compound & symmetry & system & theory & remark & result & expt. \\
\hline
NbMo$_3$C$_2$N$_2$ & P3m1, No. 156 & point defect P$_{\mathrm{C}}$ (next to 6 Mo), 1 in 8 & GGA-PBEsol & - & density of states within about 0.4 eV of the Fermi level 0.303 states/eV per atom & - \\
CsAg$_4$Se$_3$ (cesium silver selenide) & P4/mmm, No. 123 & point defect Br$_{\mathrm{Se}}$ (4-fold site), 1 in 12 & vdW-DF-C09 & - & density of states within about 0.4 eV of the Fermi level 0.312 states/eV per atom & - \\
InAlAsSb & R3m & P substituting for As, 1 in 7 & PBE+D3 & - & density of states within about 0.4 eV of the Fermi level 0.074 states/eV per atom & - \\
TaTi$_3$Si$_4$ (tantalum titanium silicide) & Pmmm, No. 47 & point defect As$_{\mathrm{Si}}$ (site 2 of 2), 6.25% As & GGA-PBE & - & density of states within about 0.4 eV of the Fermi level 0.605 states/eV per atom & - \\
Zr$_3$Ti$_2$Si$_3$ (zirconium titanium silicide) & P6$_3$/mcm, No. 193 & - & rev-vdW-DF2 & - & density of states within about 0.4 eV of the Fermi level 0.594 states/eV per atom & - \\
intermetallic PtNi$_4$ & C2/m, No. 12 & - & r²SCAN & doubtful: the cells may be in different spin or electronic states, so their differences needn't come from the stated change & density of states within about 0.4 eV of the Fermi level 1.019 states/eV per atom; spin polarisation near the Fermi level -69.14 %; largest spin moment on one atom 0.885 μB & - \\
Hf$_3$NbO$_8$ (hafnium niobium oxide) & Pmm2, No. 25 & point defect V$_{\mathrm{O}}^{0}$ (site 6 of 6), 24-atom cell & GGA-PBE & doubtful & density of states within about 0.4 eV of the Fermi level 0.319 states/eV per atom & - \\
CoNi$_3$O$_6$ (cobalt nickel oxide) & R3, No. 146 & - & GGA-PBEsol & - & density of states within about 0.4 eV of the Fermi level 0.587 states/eV per atom; spin polarisation near the Fermi level 26.83 %; largest spin moment on one atom 0.915 μB & - \\
FeNiP & P-62m & As substituting for P (next to 3 Fe and 6 Ni), 16.7% As & GGA-PBEsol & - & density of states within about 0.4 eV of the Fermi level 0.652 states/eV per atom; spin polarisation near the Fermi level -49.20 %; net spin moment of the cell 7.285 μB; largest spin moment on one atom 1.313 μB & - \\
TaTi$_2$Se$_6$ (tantalum titanium selenide) & - & point defect P$_{\mathrm{Se}}$ (next to 3 Ti) in a sheet, 16.7% P & GGA-PBEsol & - & density of states within about 0.4 eV of the Fermi level 0.313 states/eV per atom & - \\
Ta$_3$W$_2$C$_5$ (tantalum tungsten carbide) & Immm, No. 71 & - & r²SCAN & - & density of states within about 0.4 eV of the Fermi level 0.376 states/eV per atom & - \\
beta-MnO$_2$ & - & - & LDA & - & density of states within about 0.4 eV of the Fermi level 0.364 states/eV per atom; largest spin moment on one atom 2.055 μB & ordered moment 2.34 μB (for Mn) \\
RuNiSi$_4$ (ruthenium nickel silicide) & P4/mmm, No. 123 & - & revPBE & - & density of states within about 0.4 eV of the Fermi level 0.358 states/eV per atom & - \\
intermetallic Ti$_2$MoAl & Fm-3m, No. 225 & point defect Al$_{\mathrm{Mo}}^{0}$, 32-atom cell & LDA (VWN) & - & density of states within about 0.4 eV of the Fermi level 0.644 states/eV per atom & - \\
HgMnO$_3$ (mercury manganese oxide) & Pm-3m, No. 221 & - & PBE+U & doubtful & density of states within about 0.4 eV of the Fermi level 0.446 states/eV per atom; spin polarisation near the Fermi level 54.97 % & - \\
S-phase MgCuAl$_2$ & - & point defect Li$_{\mathrm{Cu}}$, 25% Li & GGA-PBEsol & - & density of states within about 0.4 eV of the Fermi level 0.281 states/eV per atom & - \\